Calculated properties

Compound	Symmetry	Case	Functional	Remark	Result	experiment
Sr4P3N	Cm	-	HSE	-	calculated band gap 0.00 eV	-
CaYPdAg	F-43m	-	OFR2	-	calculated band gap 0.00 eV	-
YNiB2	Amm2	-	CHGNet 0.3.0 (machine-learned potential)	-	volume 13.7 Å³/atom	-
α-AuTi3	-	-	MS-B86bl	-	volume 16.7 Å³/atom	volume 17.83 Å³/atom (diffraction)
V3Mo3Ni2	R32	-	r²SCAN	-	magnetic moment 0.30 μB/atom	-
ScAuO2	R-3m	-	r²SCAN	doubtful: two programs disagree under PBEsol	electron effective mass 0.63 m_e	-
BiHAt2	P63/mmc	-	rVV10	-	density 8.528 g/cm³; mean distance to the nearest neighbour 2.897 Å; lattice constant a 4.195 Å; lattice constant c 16.09 Å; mean distance from the Bi site to its 3 nearest neighbours 2.422 Å	-
RbMgAgTe2	I-4m2	+1% uniaxial strain along [001], other dimensions held	GW (G0W0 from HSE06)	-	calculated smallest direct gap 2.827 eV	-
Fe2Pd4CuPt	Cmmm	at 12 GPa	PBEsol+DMFT	-	largest lasting moment of a d shell in the paramagnet 2.933 μB; largest instantaneous moment of a d shell 3.048 μB	-
In2AlNAs2	P3m1	-	r²SCAN	-	formation energy -0.20 eV/atom	-
Ga7P3Bi2Sb2	R3m	on the lattice of In7P3Bi2Sb2	r²SCAN	-	density of states within about 0.4 eV of the Fermi level 0.138 states/eV per atom	-
Ta2NbWRu2	Cmmm	+1.5% uniaxial strain along [001]	r²SCAN+SOC	-	calculated band gap 0.00 eV	-
Sc3Co2Ga	P4/mmm	-	GGA-PBEsol	without LO-TO splitting	highest zone-center phonon 305 cm-1	-
Hg2Mg4SeTe5	P3m1	-0.8% uniaxial strain along [11-20]	r²SCANh	-	calculated smallest direct gap 0.738 eV	-
Ca2InCuP2	P-6m2	-	HSE	-	calculated band gap 0.00 eV	-
NaIrS2	R3m	-	evGW0@PBEsol	-	calculated smallest direct gap 1.713 eV	-